Computed values

Crystal & Space group & Theory & Remark & Atomic volume [Å³ per atom] & measured \\
\hline
orthorhombic Pt3RhCoLa & #74 & hybrid DFT (HSE06) & not the ground state & 18 & - \\
AlB2-type zirconium boride & - & DFT-PBEsol & - & 10 & volume = 10.18 Å³/atom (diffraction) \\
monoclinic Ni5CoFe6Mn3 & #8 & DFT-PBEsol & doubtful & 10 & - \\
orthorhombic SrLi2PH & #63 & vdW-DF-cx & - & 16 & - \\
tetragonal Sn2PdMg2 & #141 & DFT-PBEsol & - & 21 & - \\
monoclinic PtRuO4 & #14 & DFT (r2SCAN) & - & 11 & - \\
monoclinic SnNb2O6 & #12 & SevenNet-l3i5 (machine-learned potential) & - & 15 & SnNb2O6 (C2/c): volume = 12.87 Å³/atom (diffraction) \\
monoclinic RuTiO3 & #11 & hybrid DFT (HSE06) & - & 11 & - \\
monoclinic Ni3Mg2O8 & #12 & SevenNet-0 (machine-learned potential) & - & 10 & - \\
monoclinic SnSr2SbP & #8 & DFT-PBEsol & - & 30 & - \\
orthorhombic GaAlZr10Hf2Sb4 & #44 & r2SCAN+D3(BJ)-ATM & - & 22 & - \\
orthorhombic GaFe4W3 & #47 & DFT (r2SCAN) & - & 13 & - \\